First-principles data

DFT (PBE) run on Sr3Hf3Al16 (C2/m) finished: a = 27.86 angstrom, b lattice parameter = 4.491 angstrom, length of lattice vector c = 7.309 angstrom, density ρ = 4.488 g/cm³, average nearest-neighbor distance = 2.733 angstrom, conventional unit cell angle β = 95.60 °
DFT (PBEsol) run on WReS4 (tungsten rhenium sulfide), 2D sheet finished: a = 3.096 angstrom, b lattice parameter = 5.455 angstrom, average nearest-neighbor distance = 2.382 angstrom, separation of the outermost nuclei along the surface normal = 3.294 angstrom, shortest bond length from W to its first coordination sphere = 2.395 angstrom, largest W–ligand distance in the first coordination shell = 2.440 angstrom
DFT (PBEsol) run on ScZnInO4 (scandium zinc indium oxide) (R3m, rhombohedral) finished: a = 3.401 angstrom, length of lattice vector c = 26.43 angstrom, density ρ = 5.443 g/cm³, average nearest-neighbor distance = 2.029 angstrom, shortest bond length from Zn to its first coordination sphere = 1.970 angstrom, largest Zn–ligand distance in the first coordination shell = 2.036 angstrom
DFT (PBE) run on CuIn2Al3O8 (copper indium aluminum oxide) (Cm, monoclinic), (001) in-plane biaxial strain of -0.8% finished: a = 16.97 angstrom, b lattice parameter = 3.244 angstrom, length of lattice vector c = 5.792 angstrom, density ρ = 5.255 g/cm³, average nearest-neighbor distance = 1.898 angstrom, shortest bond length from In to its first coordination sphere = 2.137 angstrom
r2SCAN meta-GGA run on SSe2TeZn4 (P3m1, trigonal), (0001) in-plane biaxial strain of +2% finished: a = 4.117 angstrom, length of lattice vector c = 39.29 angstrom, density ρ = 5.003 g/cm³, average nearest-neighbor distance = 2.449 angstrom, shortest bond length from Te to its first coordination sphere = 2.582 angstrom, largest Te–ligand distance in the first coordination shell = 2.648 angstrom
r²SCAN+D3(BJ) run on NbW3S4Se4 (Pm), -0.75% uniaxial strain along [010] finished: a = 5.673 angstrom, b lattice parameter = 3.251 angstrom, length of lattice vector c = 12.67 angstrom, density ρ = 7.735 g/cm³, average nearest-neighbor distance = 2.450 angstrom, shortest bond length from Nb to its first coordination sphere = 2.429 angstrom
rVV10 run on orthorhombic iron monoselenide (Cmme, orthorhombic) finished: a = 5.217 angstrom, b lattice parameter = 5.290 angstrom, length of lattice vector c = 5.619 angstrom, density ρ = 5.774 g/cm³, average nearest-neighbor distance = 2.378 angstrom, shortest bond length from Fe to its first coordination sphere = 2.378 angstrom [lab value: a = 5.309, b = 5.331, c = 5.487 Å (50 K, neutron powder diffraction, on the paper's own axes); FeSe (P4/nmm): density 6.78 g/cm³]
r2SCAN meta-GGA run on B3N2P (Imm2), -0.8% uniaxial strain along [100] finished: a = 2.765 angstrom, b lattice parameter = 8.424 angstrom, length of lattice vector c = 3.954 angstrom, density ρ = 3.296 g/cm³, average nearest-neighbor distance = 1.644 angstrom, shortest bond length from N to its first coordination sphere = 1.598 angstrom
DFT (PBEsol) run on Pb6SSe3Te2 (Pm, monoclinic) finished: a = 7.576 angstrom, b lattice parameter = 4.370 angstrom, length of lattice vector c = 10.71 angstrom, density ρ = 8.279 g/cm³, average nearest-neighbor distance = 3.049 angstrom, conventional unit cell angle β = 90.07 °
DFT (PBE) run on ordered Mg0.5Zn0.5O (Cm, monoclinic), uniaxial [010] strain of +1.5% finished: a = 10.80 angstrom, b lattice parameter = 3.323 angstrom, length of lattice vector c = 11.20 angstrom, density ρ = 4.097 g/cm³, average nearest-neighbor distance = 1.992 angstrom, shortest bond length from O to its first coordination sphere = 1.984 angstrom
DFT (PBE) run on anatase TiO2 (I41/amd), -0.75% uniaxial strain along [001] finished: a = 3.811 angstrom, length of lattice vector c = 9.639 angstrom, density ρ = 3.789 g/cm³, average nearest-neighbor distance = 1.949 angstrom, shortest bond length from Ti to its first coordination sphere = 1.949 angstrom, largest Ti–ligand distance in the first coordination shell = 1.999 angstrom [lab value: unstrained TiO2 (anatase, I41/amd): a = 3.785, c = 9.513 Å (powder, diffraction database), density 3.87 g/cm³ (specific gravity)]
r2SCAN meta-GGA run on CSnZr2 MAX phase (P63/mmc, hexagonal) finished: a = 3.379 angstrom, length of lattice vector c = 14.63 angstrom, density ρ = 7.186 g/cm³, average nearest-neighbor distance = 2.512 angstrom, shortest bond length from Zr to its first coordination sphere = 2.315 angstrom, largest Zr–ligand distance in the first coordination shell = 2.315 angstrom [lab value: a = 3.35, c = 14.57 Å (MAX phase), density 7.2 g/cm³ (theoretical density from lattice parameters)]
DFT (PBEsol) run on Ge5Si7 (P3m1, trigonal), uniaxial [1-100] strain of -2% finished: a = 3.847 angstrom, length of lattice vector c = 19.36 angstrom, density ρ = 3.696 g/cm³, average nearest-neighbor distance = 2.373 angstrom, shortest bond length from Si to its first coordination sphere = 2.355 angstrom, largest Si–ligand distance in the first coordination shell = 2.413 angstrom
DFT (PBEsol) run on Ga2TeS (P4/mmm), at 2 GPa finished: a = 3.882 angstrom, length of lattice vector c = 5.479 angstrom, density ρ = 6.014 g/cm³, average nearest-neighbor distance = 2.740 angstrom, shortest bond length from Ga to its first coordination sphere = 2.740 angstrom, largest Ga–ligand distance in the first coordination shell = 2.745 angstrom
DFT (PBEsol) run on CN3Ti8 (C222, orthorhombic), at 4 GPa finished: a = 5.809 angstrom, b lattice parameter = 8.712 angstrom, length of lattice vector c = 5.812 angstrom, density ρ = 4.934 g/cm³, average nearest-neighbor distance = 2.035 angstrom
DFT (PBEsol) run on CuPt-ordered In0.5Ga0.5P (R3m, rhombohedral), at 0.5 GPa finished: a = 3.989 angstrom, length of lattice vector c = 19.64 angstrom, density ρ = 4.537 g/cm³, average nearest-neighbor distance = 2.397 angstrom, shortest bond length from P to its first coordination sphere = 2.343 angstrom, largest P–ligand distance in the first coordination shell = 2.536 angstrom
DFT-LDA run on Ga5P2As3 (I-4m2) finished: a = 3.910 angstrom, length of lattice vector c = 27.58 angstrom, density ρ = 5.004 g/cm³, average nearest-neighbor distance = 2.381 angstrom
DFT (PBEsol) run on InGaAl2O6 (R3) finished: a = 5.021 angstrom, length of lattice vector c = 13.34 angstrom, density ρ = 5.720 g/cm³, average nearest-neighbor distance = 1.911 angstrom, shortest bond length from In to its first coordination sphere = 2.073 angstrom, largest In–ligand distance in the first coordination shell = 2.288 angstrom
DFT (PBE) run on CHf3N5Zr3 (Cm, monoclinic), uniaxial [100] strain of +2% finished: a = 12.51 angstrom, b lattice parameter = 3.180 angstrom, length of lattice vector c = 7.740 angstrom, density ρ = 10.12 g/cm³, average nearest-neighbor distance = 2.275 angstrom, shortest bond length from N to its first coordination sphere = 2.270 angstrom
DFT (PBE) run on B2AsSb (P3m1), -2.4% biaxial strain in the (0001) plane finished: a = 3.467 angstrom, length of lattice vector c = 5.905 angstrom, density ρ = 5.897 g/cm³, average nearest-neighbor distance = 2.112 angstrom, shortest bond length from As to its first coordination sphere = 2.078 angstrom, largest As–ligand distance in the first coordination shell = 2.115 angstrom
PBE+D3(BJ) run on ordered FeSe0.25Te0.75 (P4mm, tetragonal) finished: a = 3.582 angstrom, length of lattice vector c = 12.23 angstrom, density ρ = 7.251 g/cm³, average nearest-neighbor distance = 2.495 angstrom
r2SCAN meta-GGA run on strontium selenogallate (SrGa2Se4) (Cccm, orthorhombic), (010) in-plane biaxial strain of +2.4% finished: a = 6.445 angstrom, b lattice parameter = 10.83 angstrom, length of lattice vector c = 11.31 angstrom, density ρ = 4.571 g/cm³, average nearest-neighbor distance = 2.551 angstrom, shortest bond length from Ga to its first coordination sphere = 2.418 angstrom
r2SCAN meta-GGA run on Ge2HfO8Zr (I-4, tetragonal), (001) in-plane biaxial strain of -2% finished: a = 4.765 angstrom, length of lattice vector c = 10.73 angstrom, density ρ = 7.404 g/cm³, average nearest-neighbor distance = 1.816 angstrom, shortest bond length from Ge to its first coordination sphere = 1.760 angstrom, largest Ge–ligand distance in the first coordination shell = 1.760 angstrom
DFT (PBEsol) run on AsFe2LaN (Cmcm, orthorhombic), (100) in-plane biaxial strain of +2% finished: a = 3.761 angstrom, b lattice parameter = 10.91 angstrom, length of lattice vector c = 6.963 angstrom, density ρ = 7.891 g/cm³, average nearest-neighbor distance = 2.077 angstrom, shortest bond length from As to its first coordination sphere = 2.440 angstrom [lab value: AsFe2LaN (Cmcm): a = 3.799, b = 11.115, c = 7.187 Å (300 K, powder X-ray diffraction, on the paper's own axes)]